crystal & symmetry & functional & result & measured \\
\hline
LiPd$_2$Sn & Fm-3m, cubic & DFT (PBE) & ρ 8.78 g/cm³; energy relative to competing phases -103 meV atom⁻¹; cohesive energy (E$_{coh}$) 3.70 eV per atom; DOS at the Fermi level 0.41 per eV per atom & - \\
TlTaO$_3$ & R3m, rhombohedral & DFT (r2SCAN) & ΔH$_f$ -2.39 eV per atom & - \\
Rb$_2$LiInF$_6$ & Fm-3m, cubic & DD-r2SCANH with spin-orbit coupling & E$_g$^dir − E$_g$ (DD-r2SCANH) 0.00 eV & - \\
ordered NiSn$_{0.5}$Si$_{0.5}$ & Pmmn, orthorhombic & DFT (r2SCAN) & net magnetic moment μ 0.00 μ_B/atom & - \\
RbNiF$_4$ & I4/mcm, tetragonal & DFT (r2SCAN) & ΔH$_f$ -2.40 eV per atom & - \\
AgBSe$_2$ & I-42d, tetragonal & DFT (r2SCAN) & volume per atom 19.1 Å³/atom & - \\
KTaN$_2$ & P6$_3$/mmc, hexagonal & hybrid DFT (HSE06) & calculated band gap 2.09 eV & KTaN2 (Pbca): band gap = 2.5 eV (powder, diffuse reflectance) \\
CaZnAl & P6$_3$/mmc, hexagonal & DFT (r2SCAN) & ΔH$_f$ -0.30 eV per atom & - \\